Computed values

rhombohedral Sb4Te3 (space group R-3m, No. 166), at 1.5 GPa by r²SCAN+D3(BJ) => cell length a 4.273 Å, lattice parameter c 40.88 Å, D_calc 6.705 g/cm³, avg. NN distance r_NN 2.986 Å, mean radius of the first coordination shell around the antimony site 3.010 Å; vs lab value: Sb4Te3 (laitakarite type, R-3m) at ambient pressure: a = 4.26, c = 41.55 Å
orthorhombic MnAlSn (space group Pnma, No. 62), -0.8% biaxial strain in the (001) plane by HSE06 => cell length a 6.458 Å, lattice constant b 3.203 Å, lattice parameter c 8.694 Å, D_calc 7.411 g/cm³, avg. NN distance r_NN 2.587 Å, shortest Mn–neighbor distance in the first coordination shell 2.563 Å
rhombohedral BeZnSeTe (space group R3m, No. 160), +3% uniaxial strain along [1-100] by r²SCAN => cell length a 4.091 Å, lattice parameter c 19.45 Å, D_calc 5.064 g/cm³, avg. NN distance r_NN 2.346 Å, shortest Se–neighbor distance in the first coordination shell 2.222 Å, longest center-to-vertex distance in the Se coordination polyhedron 2.490 Å
tetragonal MgCdSi2P4 (space group I-4, No. 82) by r²SCAN => cell length a 5.702 Å, lattice parameter c 10.36 Å, D_calc 3.125 g/cm³, avg. NN distance r_NN 2.329 Å
orthorhombic YMoO3 (space group Pnma, No. 62), -1.2% uniaxial strain along [001] by HSE06 (remark: not the ground state) => cell length a 5.795 Å, lattice constant b 7.865 Å, lattice parameter c 5.331 Å, D_calc 6.366 g/cm³, avg. NN distance r_NN 2.125 Å, shortest Y–neighbor distance in the first coordination shell 2.222 Å
orthorhombic Si7C (space group Pmm2, No. 25), -2.4% uniaxial strain along [010] by r²SCAN => cell length a 3.638 Å, lattice constant b 7.176 Å, lattice parameter c 5.216 Å, D_calc 2.545 g/cm³, avg. NN distance r_NN 2.124 Å, shortest Si–neighbor distance in the first coordination shell 1.921 Å
monoclinic Sb3AlNAs3 (space group Cm, No. 8), +3% biaxial strain in the (001) plane by PBEsol => cell length a 15.74 Å, lattice constant b 3.983 Å, lattice parameter c 6.336 Å, D_calc 5.282 g/cm³, avg. NN distance r_NN 2.363 Å, shortest Al–neighbor distance in the first coordination shell 1.855 Å
Al6As5Sb (space group P-4m2) by r²SCAN => cell length a 4.075 Å, lattice parameter c 17.27 Å, D_calc 3.811 g/cm³, avg. NN distance r_NN 2.484 Å
rhombohedral NiMoO3 (space group R-3, No. 148), -2% biaxial strain in the (0001) plane by r²SCAN => cell length a 4.768 Å, lattice parameter c 15.14 Å, D_calc 6.772 g/cm³, avg. NN distance r_NN 1.951 Å, shortest Ni–neighbor distance in the first coordination shell 1.942 Å, longest center-to-vertex distance in the Ni coordination polyhedron 2.096 Å
beta-Ti3Au by r²SCAN => cell length a 5.084 Å, D_calc 8.608 g/cm³, avg. NN distance r_NN 2.617 Å; vs lab value: a = 5.094 Å (A15)
CdMg3S2Te2 (space group Pm), +1.5% biaxial strain in the (001) plane by r²SCAN => cell length a 7.578 Å, lattice constant b 4.379 Å, lattice parameter c 7.429 Å, D_calc 3.614 g/cm³, avg. NN distance r_NN 2.557 Å, shortest Te–neighbor distance in the first coordination shell 2.738 Å
WSTe (space group P-3m1) by r²SCAN+D3(BJ) => cell length a 3.344 Å, lattice parameter c 13.32 Å, D_calc 8.845 g/cm³, avg. NN distance r_NN 2.521 Å, shortest Te–neighbor distance in the first coordination shell 2.706 Å, longest center-to-vertex distance in the Te coordination polyhedron 2.706 Å
hexagonal V3GaC2 (space group P6_3/mmc, No. 194) by r²SCAN => cell length a 2.919 Å, lattice parameter c 17.60 Å, D_calc 6.306 g/cm³, avg. NN distance r_NN 2.125 Å
monoclinic SnGe2 (space group C2/m, No. 12) by PBEsol => cell length a 7.311 Å, lattice constant b 12.71 Å, lattice parameter c 4.176 Å, D_calc 5.501 g/cm³, avg. NN distance r_NN 2.528 Å, avg. distance from Sn to its 4 NNs 2.711 Å
wurtzite-derived ZnSiN2, -0.5% biaxial strain in the (001) plane by r²SCAN => cell length a 5.209 Å, lattice constant b 6.222 Å, lattice parameter c 5.034 Å, D_calc 4.946 g/cm³, avg. NN distance r_NN 1.807 Å, shortest Zn–neighbor distance in the first coordination shell 2.022 Å; vs lab value: ZnSiN2 (Pna21): a = 5.246, b = 6.28, c = 5.022 Å (powder XRD, on the paper's own axes)
monoclinic BaAu2Sb2 (space group P2_1/m, No. 11) by PBEsol => cell length a 4.905 Å, lattice constant b 4.811 Å, lattice parameter c 10.95 Å, D_calc 9.960 g/cm³, avg. NN distance r_NN 2.875 Å, β angle of the conventional unit cell 90.97 deg; vs lab value: a = 4.899 Å (X-ray diffraction, on the paper's own axes)
hexagonal Mg2RuGa (space group P6_3/mmc, No. 194) by r²SCAN => cell length a 4.322 Å, lattice parameter c 8.659 Å, D_calc 5.201 g/cm³, avg. NN distance r_NN 2.680 Å
trigonal Hf3Zr2SSe9 (space group P3m1, No. 156) by r²SCAN+rVV10 => cell length a 3.754 Å, lattice parameter c 30.84 Å, D_calc 6.446 g/cm³, avg. NN distance r_NN 2.661 Å
orthorhombic WPd2 (space group Immm, No. 71) by r²SCAN => cell length a 2.752 Å, lattice constant b 3.939 Å, lattice parameter c 8.205 Å, D_calc 14.81 g/cm³, avg. NN distance r_NN 2.723 Å, shortest Pd–neighbor distance in the first coordination shell 2.710 Å
Lu2Al2GaN5 (space group R-3m) by r²SCAN => cell length a 3.115 Å, lattice parameter c 37.58 Å, D_calc 8.574 g/cm³, avg. NN distance r_NN 2.161 Å, shortest N–neighbor distance in the first coordination shell 2.118 Å, longest center-to-vertex distance in the N coordination polyhedron 2.292 Å
LT-ZrMo2O8, -1% uniaxial strain along [010] by r²SCAN => cell length a 5.929 Å, lattice constant b 7.267 Å, lattice parameter c 9.216 Å, D_calc 3.438 g/cm³, avg. NN distance r_NN 1.782 Å, shortest Zr–neighbor distance in the first coordination shell 2.053 Å; vs lab value: ZrMo2O8 (Pmn21): a = 5.88, b = 7.316, c = 9.139 Å (diffraction, on the paper's own axes); unstrained ZrMo2O8 (monoclinic, C2/c): density = 4.771 g/cm³ (powder, X-ray density, X-ray diffraction)
monoclinic Cd4Hg2S3Te3 (space group Cm, No. 8) by r²SCAN => cell length a 22.79 Å, lattice constant b 4.410 Å, lattice parameter c 7.210 Å, D_calc 6.094 g/cm³, avg. NN distance r_NN 2.614 Å, β angle of the conventional unit cell 90.01 deg
trigonal ZrVBr6 (space group P-31m, No. 162) by r²SCAN+D3(BJ) => cell length a 6.630 Å, lattice parameter c 6.350 Å, D_calc 4.271 g/cm³, avg. NN distance r_NN 2.615 Å, shortest Zr–neighbor distance in the first coordination shell 2.637 Å, longest center-to-vertex distance in the Zr coordination polyhedron 2.637 Å
orthorhombic Cu2CdSiS4 (space group Pmn2_1, No. 31), +1.5% uniaxial strain along [010] by r²SCAN => cell length a 7.563 Å, lattice constant b 6.536 Å, lattice parameter c 6.223 Å, D_calc 4.273 g/cm³, avg. NN distance r_NN 2.233 Å, shortest Cu–neighbor distance in the first coordination shell 2.295 Å; vs lab value: Cu2CdSiS4 (Pmn21): a = 7.609, b = 6.481, c = 6.249 Å (single crystal, 296 K, single-crystal XRD, on the paper's own axes); unstrained Cu2CdSiS4 (orthorhombic, Pmn21): density = 4.27 g/cm³ (X-ray density)
tetragonal Au2InBi2Sb (space group P-4m2, No. 115) by r²SCAN => cell length a 4.864 Å, lattice parameter c 6.880 Å, D_calc 10.70 g/cm³, avg. NN distance r_NN 2.970 Å, avg. distance from Bi to its 4 NNs 2.979 Å
rhombohedral Sc5Al2N7 (space group R-3m, No. 166), +1% biaxial strain in the (0001) plane by r²SCAN => cell length a 3.132 Å, lattice parameter c 52.70 Å, D_calc 4.194 g/cm³, avg. NN distance r_NN 2.187 Å, shortest Al–neighbor distance in the first coordination shell 2.129 Å, longest center-to-vertex distance in the Al coordination polyhedron 2.129 Å
rhombohedral Na2MnSnBr6 (space group R3, No. 146) by HSE06 => cell length a 7.317 Å, lattice parameter c 19.68 Å, D_calc 3.815 g/cm³, avg. NN distance r_NN 2.783 Å
trigonal GaAl3AsSb3 (space group P3m1, No. 156) by r²SCAN => cell length a 4.272 Å, lattice parameter c 14.08 Å, D_calc 4.410 g/cm³, avg. NN distance r_NN 2.592 Å, shortest Al–neighbor distance in the first coordination shell 2.476 Å, longest center-to-vertex distance in the Al coordination polyhedron 2.676 Å
MgTi2C (space group R3m) by r²SCAN => cell length a 3.094 Å, lattice parameter c 22.39 Å, D_calc 3.545 g/cm³, avg. NN distance r_NN 2.354 Å
tetragonal InGa4P3As2 (space group I-4m2, No. 119) by r²SCAN => cell length a 3.967 Å, lattice parameter c 28.27 Å, D_calc 4.751 g/cm³, avg. NN distance r_NN 2.418 Å
trigonal SrBi2O6 (space group P-31m, No. 162) by r²SCAN => cell length a 5.571 Å, lattice parameter c 5.366 Å, D_calc 6.925 g/cm³, avg. NN distance r_NN 2.163 Å, shortest O–neighbor distance in the first coordination shell 2.113 Å, longest center-to-vertex distance in the O coordination polyhedron 2.113 Å; vs lab value: a = 5.541, c = 5.34 Å (diffraction)
cubic HfRuNiAl (space group F-43m, No. 216) by PBEsol => cell length a 6.129 Å, D_calc 10.54 g/cm³, avg. NN distance r_NN 2.654 Å